Calculated properties

Ti₂ZnO [P6₃/mmc, #194] / r2SCAN+rVV10 / cell volume per atom 12.7 Å³/atom
Li₂TaNbO₄ [P6̄m2, #187] / r2SCAN meta-GGA / cell volume per atom 9.5 Å³/atom
ScHfTi [P-6m2] / r2SCAN meta-GGA / cell volume per atom 20.9 Å³/atom
Zn₂TiGeN₄ [Pc, #7] / r2SCAN meta-GGA / cell volume per atom 11.7 Å³/atom
BaGeSi [Pmn2₁, #31] / r2SCAN meta-GGA / cell volume per atom 30.1 Å³/atom
Pb₄Zr₃TiO₁₂ [Pm, #6] / HSE06 hybrid DFT / cell volume per atom 14.1 Å³/atom
Li5Ti4TaNb4SiO25 [P1], no spin / r2SCAN meta-GGA / cell volume per atom 11.8 Å³/atom
Mg₂CrNb₂O₈ [P1̄, #2] / r2SCAN+U / cell volume per atom 11.3 Å³/atom
CaGeSe₂ [Pm, #6] / r2SCAN+rVV10 / cell volume per atom 25.1 Å³/atom
Co₂MnSn [Fm3̄m, #225] / r2SCAN meta-GGA / cell volume per atom 13.2 Å³/atom [experiment: volume 13.57 Å³/atom (diffraction)]
W₇N [I4/m, #87] / r2SCAN meta-GGA / cell volume per atom 14.9 Å³/atom
Ruddlesden–Popper Sr3V2O7 [I4/mmm] / r2SCAN meta-GGA / cell volume per atom 12.4 Å³/atom